Calculated properties

In the lab, SiO2 (P3121) at ambient pressure shows a volume of 12.58 Å³/atom (diffraction). Within PET-OMat-S (machine-learned potential), alpha-quartz SiO2 (P3221) (at 12 GPa) is found to have a volume of 10.8 Å³ per atom.
Within DFT (PBEsol), Cu<sub>3</sub>Rh (P-6m2) is found to have an energy of formation of 0.06 eV per atom.
Within PET-MAD-S 1.6 (machine-learned potential), CdZnZrSc (I4/mmm) (with the lattice vectors of YZrZnCd) (remark: without LO-TO splitting) is found to have a top optical phonon of 202 cm⁻¹.
NiCN<sub>2</sub> (R-3m) was studied in PET-OMat-S (machine-learned potential), where its energy of formation equals 0.18 eV per atom.
Within DFT (r2SCAN), AlBAs<sub>2</sub> (P-4m2) ((100) in-plane biaxial strain of -3%, no out-of-plane cell relaxation) is found to have an energy relative to the unstrained cell of 28.02 meV/atom and a mean in-plane stress, positive in tension of -8.789 GPa.
TlAgI<sub>2</sub> (I4/mcm) (at 1 GPa) was studied in hybrid DFT (HSE06), where its theoretical smallest direct gap equals 2.078 eV.
Within BEEF-vdW, half-Heusler SnPtZr (remark: without LO-TO splitting) is found to have a top optical phonon of 180 cm⁻¹.
PdNiRh<sub>4</sub>La<sub>2</sub>B<sub>2</sub> (I4/mmm) was studied in DFT (r2SCAN), where its lattice constant a equals 6.034 Å, its lattice constant c equals 8.400 Å, its density equals 9.514 g/cm³ and its mean distance to the nearest neighbour equals 2.274 Å.
Within PET-OMat-S (machine-learned potential), Zn<sub>2</sub>Ni<sub>3</sub>Fe<sub>3</sub>C<sub>2</sub> (Fmmm) is found to have a transverse speed of sound in a polycrystal of 3.372 km/s and an elastic Debye temperature of 510.7 K.
In experiments on unstrained PbTe (rock-salt, Fm-3m), the band gap is 0.3 eV. B1 PbTe ([110] axis strained uniaxially by +1.5%) was studied in DSH, where its theoretical band gap equals 0.88 eV.
Sc6InBi2S3 (C2/m) was studied in DFT (r2SCAN), where its mean distance from the Bi site to its 6 nearest neighbours equals 3.061 Å.
Within WC, CuAu<sub>2</sub> (P4/nmm) is found to have a volume of 15.5 Å³ per atom.